HgGeNAs in P3m1 | DFT-PBE | bulk modulus K 66 GPa
InGa2Sb3 in P3m1 | DFT (LDA) | calculated band-gap energy 0.0 eV
Pb2CGe in P-4m2 | PET-OMAD-S (machine-learned potential) (remark: without LO-TO splitting) | maximum zone-center phonon frequency (no LO-TO splitting) 444 cm^-1
MnCo2NiAl4 in Cmmm, Cmmm order with 43% unlike pairs | DFT-PBEsol | magnetization M 0.1 μB/atom
Li2InSn in Fm-3m, under an applied pressure of 8 GPa | DFT (LDA) | DOS near E_F (about ±0.2 eV) 0.240 states/eV per atom
Ge3Si5 in Pmm2, +2% (001) biaxial strain | GFN1-xTB (tight binding) (remark: without LO-TO splitting) | maximum zone-center phonon frequency (no LO-TO splitting) 423 cm^-1
SiO2 in P6_322, -1.5% (11-20) biaxial strain | DFT-PBE (remark: doubtful: the cell may not be fully relaxed) | atomic volume 16 Å³ per atom; vs experimental value: unstrained SiO2 (P3121): volume = 12.58 Å³/atom (diffraction)
PtCd2 in Fm-3m, at the lattice parameters of PtGa2 | MACE-MPA-0 (machine-learned potential) | G_H 14.70 GPa | VRH Young's modulus 43.27 GPa | second-order elastic constant C11 278.4 GPa | second-order elastic constant C12 239.4 GPa | second-order elastic constant C44 12.14 GPa | Poisson's ratio (Voigt–Reuss–Hill average) 0.471